Computed values

C11H11IN2O2 in P-1, triclinic was studied in r2SCAN+rVV10, where its volume equals 10 Å³/atom. Within r2SCAN meta-GGA, Ag2CuP4O12 in C2/c, monoclinic is found to have a volume of 13 Å³/atom. Within r2SCAN+rVV10, La7PdCl12 in P-1, triclinic is found to have a volume of 30 Å³/atom. YRu2B2 in Fddd was studied in r2SCAN meta-GGA, where its volume equals 14 Å³/atom. Within r2SCAN+rVV10, Ba2PaScAs4 in P2/m, monoclinic is found to have a volume of 29 Å³/atom. Within r2SCAN meta-GGA, LaPd3B in P4mm, tetragonal is found to have a volume of 17 Å³/atom. Experimentally, LaPd3B (Pm-3m) has a volume of 15.13 Å³/atom (diffraction). Within r2SCAN meta-GGA, Mg2Pd2In in Immm, orthorhombic is found to have a volume of 18 Å³/atom. Within r2SCAN+U, Co2CrO5 in C2/c is found to have a volume of 9 Å³/atom. Within r2SCAN+rVV10, HfTa2Se4S2 in Pm, monoclinic is found to have a volume of 22 Å³/atom. Rb2PuHCl6 in P-1, triclinic was studied in r2SCAN+U, where its volume equals 31 Å³/atom. Within r2SCAN+U, CuCrRuO6 in Cc, monoclinic is found to have a volume of 10 Å³/atom. Na3LiHf2O6 in C2/m was studied in r2SCAN meta-GGA, where its volume equals 12 Å³/atom. Within r2SCAN meta-GGA, Ca2RhPt3Sb4 in P-4m2, tetragonal is found to have a volume of 22 Å³/atom. BaCu2SbAs in P4/nmm, tetragonal was studied in r2SCAN meta-GGA, where its volume equals 22 Å³/atom. AuAsO4 in Cc was studied in r2SCAN+rVV10, where its volume equals 15 Å³/atom. BeF2 in P6222, hexagonal was studied in r2SCAN meta-GGA, where its volume equals 12 Å³/atom. In the lab, BeF2 (P6222) shows a volume of 12.43 Å³/atom (diffraction). Ba4BiAsI2 in P2/m was studied in r2SCAN+rVV10, where its volume equals 44 Å³/atom. CaPt4Zn8 in I4/mmm, tetragonal was studied in r2SCAN meta-GGA, where its volume equals 16 Å³/atom. Hf2Fe3Si in P63/mmc, hexagonal was studied in r2SCAN meta-GGA, where its volume equals 14 Å³/atom. Within r2SCAN meta-GGA, Cr2AsP in Pmmn, orthorhombic is found to have a volume of 16 Å³/atom. Sc3SbN2 in P63/mmc, hexagonal was studied in r2SCAN meta-GGA, where its volume equals 15 Å³/atom. Mn4Nb2O9 in Cc was studied in r2SCAN+U, where its volume equals 12 Å³/atom. Experiment gives Mn4Nb2O9 (P-3c1) a volume of 11.74 Å³/atom (diffraction). zircon-type TmPO4 was studied in r2SCAN meta-GGA, where its volume equals 11 Å³/atom. In the lab, it shows a volume of 11.62 Å³/atom (diffraction). Within r2SCAN+rVV10, Ga2Se3 in C2/m, monoclinic is found to have a volume of 25 Å³/atom. Experimentally, Ga2Se3 (Cc) has a volume of 24.56 Å³/atom (diffraction).